Computed values

At the DFT-HSE06 level, CaCu2P (I-4m2, no. 119) (remark: without LO-TO splitting) shows a top zone-centre optical mode of 347 cm⁻¹. At the r2SCAN+SOC level, CsAu2F3 (Immm, no. 71) (on the lattice of CsAg2F3) shows a N(E) within ~0.2 eV of E_F of 0.327 states/eV per atom. According to optB88-vdW, Au3TaSeTe3 (R3m, no. 160) has an electron effective mass of 0.23 m_0. According to DFT (LDA), TaTi3Si4 (Pmm2) (remark: doubtful: it includes the strain energy of another functional's geometry) has an enthalpy of formation of -0.51 eV per atom. According to MACE-MPA-0 (machine-learned potential), Zr2BS (P63/mmc) has an enthalpy of formation of -1.24 eV per atom. According to MS1, HfSi2C3 (P3m1, no. 156) has an electron effective mass of 2.24 m_0. According to revM06, ZrHfGeS6 (P3m1, no. 156) has a theoretical minimum direct band gap of 3.486 eV. According to optB88-vdW, YAg4Ga (F-43m, no. 216) has a mean atomic volume of 19.8 Å³/atom. According to PET-MAD-S 1.6 (machine-learned potential), D022 NbPd3 (I4/mmm, no. 139) (+3.6% shear strain between [110] and [001]) has an E_strain of 6.341 meV/atom and a τ_shear of 3.691 GPa. According to r2SCAN+D3(BJ), BiTeF (P3m1, no. 156) (+1.6% uniaxial strain along [11-20], other dimensions held) has an E_strain of 1.968 meV/atom and a longitudinal stress in uniaxial tension (+) or compression (−) of 1.555 GPa. At the DFT-HSE06 level, ZnTe (P63/mmc, no. 194) shows a mean atomic volume of 23.8 Å³/atom. Experimentally, ZnTe (F-43m) has a volume of 28.08 Å³/atom (diffraction). According to DFT-r2SCAN, MgNi3S4 (P-43m, no. 215) (+4.5% shear strain between [001] and [110]) (remark: without LO-TO splitting) has a top zone-centre optical mode of 468 cm⁻¹. According to r2SCAN+SOC, Ca2AuSn (P4/mmm, no. 123) has a N(E) within ~0.2 eV of E_F of 0.381 states/eV per atom. At the HSE12s level, Zr3PdAl3Ge2 (P-62m, no. 189) shows a theoretical bandgap energy of 0.00 eV. According to LAK, Ti2S (P63/mmc, no. 194) has a N(E) within ~0.2 eV of E_F of 0.709 states/eV per atom. At the r2SCAN+D3(BJ) level, InGaSe2I2 (Cm, no. 8) (+0.75% biaxial strain in the (010) plane) shows a lattice constant a of 15.46 Å, a unit cell dimension b of 4.021 Å, a c-axis lattice parameter of 7.372 Å, a density ρ of 4.862 g/cm^3, an average nearest-neighbor distance ⟨d_NN⟩ of 2.545 Å and a shortest In–neighbor distance in the first coordination shell of 2.620 Å. According to DFT-PBEsol, CsKZn2P2 (P-3m1) has a B_0 of 40 GPa. At the DFT (LDA) level, NbAu2 (P6/mmm, no. 191) (remark: without LO-TO splitting) shows a top zone-centre optical mode of 191 cm⁻¹. At the DFT (LDA) level, Pt7Sb (Fm-3m, no. 225) shows a N(E) within ~0.2 eV of E_F of 1.078 states/eV per atom. At the DFT-PBEsol level, Ba2CaSb2 (P-3m1, no. 164) (on the lattice of Ba2SrSb2) shows an average nearest-neighbor distance ⟨d_NN⟩ of 3.430 Å and a mean distance d_avg of the 12 nearest atoms from the Ca site of 3.774 Å. At the PET-OMat-S (machine-learned potential) level, BaLuPd2P2 (P-3m1, no. 164) shows an elastic stiffness coefficient c44 of 32.01 GPa, a Voigt-Reuss-Hill Poisson ratio ν_VRH of 0.340, a polycrystalline longitudinal elastic wave velocity v_l of 4.110 km s⁻¹, a polycrystalline transverse sound velocity of 2.024 km s⁻¹ and a Θ_D (elastic) of 243.9 K. According to DFT-PBEsol, ordered Sc0.5Al0.5N (P3m1, no. 156) has a Hill-averaged shear modulus G_H of 61.82 GPa, an aggregate Young's modulus Y (VRH) of 164.5 GPa, an elastic stiffness coefficient c11 of 270.6 GPa, an elastic stiffness coefficient c12 of 127.1 GPa and an elastic stiffness coefficient c13 of 133.1 GPa. At the OFR2 level, Ti2Cu2InGa (P-6m2, no. 187) shows a N(E) within ~0.2 eV of E_F of 0.913 states/eV per atom. According to r2SCAN+D3(BJ), GdAuSTe (R-3m, no. 166) has a wavenumber of the lowest-lying optical phonon at the Brillouin zone centre (negative if imaginary) of 26.07 cm⁻¹.